Simulation summary

Calculations on tetragonal MoGeSi [I4mm] (under biaxial strain of +3% in the (001) plane) with DFT (LDA) yield an atomic volume of 15 Å³/atom.

Calculations on 3R-WS2 [R3m] (under biaxial strain of -2.4% in the (0001) plane) with PET-OMAD-S+D3(BJ) (machine-learned potential) yield an atomic volume of 16 Å³/atom. As measured, unstrained WS2 (R3m) has a volume of 17.74 Å³/atom (diffraction).

With PBE+U, we obtain for rhombohedral ReMn2AlO6 [R3] an atomic volume of 11 Å³/atom.

With PET-OMat-S (machine-learned potential), we obtain for tetragonal ThRu2Ga2 [I4/mmm] an atomic volume of 19 Å³/atom.

With GFN1-xTB (tight binding), we obtain for β-Sn (under biaxial strain of +2% in the (001) plane) an atomic volume of 23 Å³/atom. When unstrained Sn (I41/amd) is measured, the volume is 27.05 Å³/atom (diffraction).

With DFT-r2SCAN, we obtain for GeSi2O6 [C222] (at 6 GPa) an atomic volume of 14 Å³/atom.

Calculations on C15 ZrMo2 [Fd-3m] (-0.8% uniaxial strain along [110]) with PET-OMAD-S (machine-learned potential) yield an atomic volume of 18 Å³/atom. When unstrained ZrMo2 (Fd-3m) is measured, the volume is 18.36 Å³/atom (diffraction).

With DFT-PBE, we obtain for pyrochlore La2Ti2O7 [Fd-3m] (-1.5% strain applied along the [110] axis) an atomic volume of 13 Å³/atom. In the lab, unstrained La2Ti2O7 (P21) shows a volume of 12.65 Å³/atom (diffraction).

With DFT-PBE, we obtain for trigonal LiNiSn2 [P-3m1] an atomic volume of 20 Å³/atom.

With optB88-vdW, we obtain for fcc Ti an atomic volume of 17 Å³/atom. In experiments on Ti (P63/mmc), the volume is 17.64 Å³/atom (diffraction).

Calculations on trigonal MoSSe [P-3m1] with GFN1-xTB (tight binding) (remark: doubtful: it relaxed to a cell whose proportions differ from the given one's by over 8%) yield an atomic volume of 19 Å³/atom.

Calculations on orthorhombic WTiO4 [Cmmm] (+1% strain applied along the [010] axis) with DFT-PBE yield an atomic volume of 11 Å³/atom.